Simulation summary

formula	space group	case	method	result	measured
BaSrTi$_{2}$O$_{6}$	Pmm2	-	vdW-DF-cx	electron band mass 0.57 mₑ	-
β-tridymite SiO$_{2}$	-	+1.5% shear strain between [0001] and [1-100]	HSE06@PBE	calculated min. direct gap 7.130 eV	unstrained SiO2 (P42/mnm): optical gap 8.75 eV (single crystal, 290 K, optical absorption threshold)